formula, space group, system, theory, volume [Å³ per atom], lab value
scandium cobalt carbide (Sc3CoC4), Immm, -, r²SCAN, 11.1, "volume 11.11 Å³/atom (293 K, diffraction)"
MnGa2O4, Fd-3m, -1.5% uniaxial strain along [110], GGA-PBEsol, 10.7, -
SnGeSi6, R3m, +3.6% biaxial strain in the (0001) plane, r²SCAN, 23.4, -
TiSnS2Se2, P3m1, -, LDA, 21.7, -
zirconium diselenide (ZrSe2), P-3m1, -, PBE+D3(BJ), 24.3, -
TiSi2O6, C2, at 10 GPa, rigid-ion Morse (force field), 11.6, -
Cu6AlGe, Pmm2, +1% biaxial strain in the (100) plane, SevenNet-l3i5 (machine-learned potential), 12.7, -
Cu2AgSn intermetallic, Fm-3m, -, r²SCAN, 15.7, -
TaSSe, R3m, -, optB88-vdW, 21.3, -
hafnium titanate (HfTiO4), Pmmm, -0.75% uniaxial strain along [010], rSCAN, 11.4, -
calcium tin zinc oxide (CaSn2ZnO4), P4mm, at 2 GPa, r2SCAN+rVV10, 14.3, -
cesium tungsten nitride (CsW2N6), Fd-3m, at 7.5 GPa, MACE-MPA-0 (machine-learned potential), 15.0, -